Computed values

K2Cd3Pb (P63/mmc) by DFT (PBE) -> mean atomic volume 32 Å³ per atom
Li2SiF6 (P-31m, #162) by r2SCAN0 -> mean atomic volume 9 Å³ per atom
Cu2ZnCl4 (I-42m, #121) by DFT (r2SCAN) -> mean atomic volume 22 Å³ per atom
CsSmSn (P4/nmm, #129) by DFT (r2SCAN) -> mean atomic volume 46 Å³ per atom
NaBH4 (Ama2, #40) by DFT (PBE) -> mean atomic volume 11 Å³ per atom
KAgO (I4/mmm, #139) by r2SCANh -> mean atomic volume 22 Å³ per atom; vs experiment: volume = 22.40 Å³/atom (diffraction)
Cd2Ir2O7 pyrochlore by DFT (r2SCAN) -> mean atomic volume 12 Å³ per atom
FeVO4 (Imma, #74) by r2SCAN+U -> mean atomic volume 10 Å³ per atom; vs experiment: FeVO4 (Cmcm): volume = 11.86 Å³/atom (diffraction)